Simulation summary

With r2SCAN0, we obtain for helvine (Be3Mn4Si3O12S) an elastic tensor component C33 of 182 GPa, an elastic tensor component C44 of 57.7 GPa and an elastic tensor component C66 of 57.7 GPa.
With rVV10, we obtain for BaMn2As2 in I4/mmm a longitudinal sound velocity of 3.92 km s⁻¹, a transverse sound velocity of 2.24 km s⁻¹ and a Debye temperature θD of 261 K. When it is measured, the Debye temperature is 246 K (tetragonal ThCr2Si2-type, calorimetric, low-temperature heat capacity).